DFT results

- K₂AgSbCl₆ (P2₁/c): r²SCAN+rVV10 volume 27.1 Å³ per atom
- Fe3Pd2CuSb3 (Cmme): r2SCAN meta-GGA volume 16.7 Å³ per atom
- TlBiF₄ (P4/mmm): r2SCAN meta-GGA volume 17.6 Å³ per atom
- YScO₂Te (Cmcm): HSE06 hybrid DFT volume 17.7 Å³ per atom
- L12 Pt3Pb (Pm-3m): r²SCAN+rVV10 volume 16.9 Å³ per atom; vs expt.: volume = 16.71 Å³/atom (diffraction)
- LaDySi (Pnma): r2SCAN meta-GGA volume 27.9 Å³ per atom
- BaAgBi (P63/mmc): r²SCAN+rVV10 volume 32.7 Å³ per atom; vs expt.: volume = 32.39 Å³/atom (diffraction)
- HgSnF₆ (R-3): r2SCAN meta-GGA volume 15.2 Å³ per atom
- TiPt₅P (P4/mmm): r2SCAN meta-GGA volume 15.2 Å³ per atom
- Na₂PbZnO₄ (I-4): r²SCAN+rVV10 volume 14.1 Å³ per atom
- ThVB4 (Cmmm): r2SCAN meta-GGA volume 11.0 Å³ per atom
- ScCu2TlP2 (P-3m1): r2SCAN meta-GGA volume 18.5 Å³ per atom
- CdGeS₃ (Cc): r2SCAN meta-GGA volume 23.2 Å³ per atom
- LaNiSi (I41md): r²SCAN+rVV10 volume 20.2 Å³ per atom
- LaAgTiO4 (P4/nmm): r2SCAN meta-GGA volume 13.3 Å³ per atom; vs expt.: volume = 13.31 Å³/atom (diffraction)
- InSbO₄ (P2/c): r2SCAN meta-GGA volume 12.1 Å³ per atom